In the lab, BaN2 (C2/c) shows a volume of 18.39 Å³/atom (295 K, diffraction). r2SCAN+rVV10 gives barium diazenide (BaN₂) [I4/mmm] a volume of 18 Å³ per atom.

r2SCAN+U predicts that Sc₂V₂O₇ [Fd3̄m] has a volume of 10 Å³ per atom.

Experimentally, LaBr2 (P63/mmc) has a volume of 33.71 Å³/atom (diffraction). r2SCAN+D4 gives LaBr2 [P-3m1] a volume of 34 Å³ per atom.

r2SCAN+rVV10 gives Zn₄Re₂Te₅O₂₆ [R3̄] a volume of 12 Å³ per atom.

r2SCAN+rVV10 gives Th₅Ag₂Sb [I4/mcm] a volume of 28 Å³ per atom.

DFT-HSE06 predicts that Na18MnV5Cl36 [P-1] has a volume of 28 Å³ per atom.

DFT-r2SCAN gives Hf₄ON [P2₁/c] a volume of 15 Å³ per atom.

r2SCAN+rVV10 gives Cs₂Mo₆Se₃S₃ [P3̄] a volume of 24 Å³ per atom.

DFT-r2SCAN predicts that Ta₃Nb₃Sb₂ [P4mm] has a volume of 20 Å³ per atom.

DFT-r2SCAN predicts that 3C-germanium carbide has a volume of 12 Å³ per atom.

r2SCAN+U predicts that ZnFe₇Si₄O₁₆ [Pc] has a volume of 11 Å³ per atom.

r2SCAN+U gives Sr7CrTa4V4O24 [P-42m] a volume of 12 Å³ per atom.